Computed values

(101) triclinic Hf16 O48 Ru1 Zn15 surface (space group P1, #1)
functional: DFT (r2SCAN)
remark: perhaps lowered by a distortion
specific surface energy: 1.58 J/m²

(210) triclinic N4 Ti5 surface (space group P-1, #2)
functional: DFT (r2SCAN)
work function: 2.95 eV

Pb8Bi9Te9 (space group C2/m)
functional: r2SCAN+rVV10
ΔH_f: -0.28 eV/atom

CsKMg2F6 (space group Cmcm)
functional: r2SCAN+rVV10
bulk modulus B: 61 GPa

monoclinic ordered Sn0.75Ge0.25S2 (space group P2/m, #10)
functional: r2SCAN+rVV10
bulk modulus B: 37 GPa

orthorhombic Co2 Hf1 Mo1 Si2 (space group Pmc21, #26)
functional: r2SCAN+rVV10
bulk modulus B: 224 GPa

Ag2AuTaTe4 (space group P-42m)
functional: HSE06 with spin-orbit coupling
minimum direct gap minus fundamental gap from HSE06 with spin-orbit coupling: 0.57 eV
decrease in the HSE06 bandgap on including SOC: 0.17 eV

orthorhombic Bi1 Ga1 S3 (space group Ama2, #40)
functional: r2SCAN+rVV10
ρ: 4.88 g/cm^3
E_compound − E_competing phases: 43 meV atom⁻¹
energy of cohesion: 3.55 eV/atom

(100) orthorhombic germanium selenide surface
functional: r2SCAN+rVV10
specific surface energy: 0.25 J/m²

tetragonal scandium disilicate (space group P41212, #92)
functional: DFT (r2SCAN)
mean atomic volume: 10.7 A^3/atom
lab value: Sc2Si2O7 (C2/m): volume = 11.47 Å³/atom (diffraction)

(201) tetragonal Cd29 In2 S8 Se24 surface (space group P-42m, #111)
functional: r2SCAN+rVV10
remark: perhaps lowered by a distortion
specific surface energy: 0.66 J/m²

Sc2Rh3Si2 (space group Ibam), elements: metals
functional: DFT (r2SCAN)
lowest antisite pair formation energy: 1.57 eV